DFT results

When BiSbSe2Te (alloy, R-3m) is measured, the highest zone-centre phonon is 186.6 cm⁻¹ (5 K, Raman).
Task: estimate the SevenNet-l3i5+D3(BJ) (machine-learned potential) result for BiSbSe2Te (#166) (remark: without LO-TO splitting).
Answer: highest-frequency Γ mode without LO–TO splitting 185 1/cm

Task: estimate the GGA-PBEsol result for the (110) surface of HfTiSi4 (F222) (8.5 Å film).
Answer: work function Φ 3.86 eV

Task: estimate the HSE06@PBE result for the (001) surface plane of Rb2CaH4 (#139) (slab thickness = 21.9 Å).
Answer: electron affinity (EA) 0.63 eV

Task: estimate the GGA-PBE result for a thin (110)-oriented layer of ScRu (thickness ≈ 9 Å, Hf substituted for the outermost Sc).
Answer: average nearest-neighbor distance ⟨dNN⟩ 2.718 angstrom, thickness t measured between outermost atomic centres 6.716 angstrom and first-neighbor distance from a substitutional site to the film's host atoms 2.688 angstrom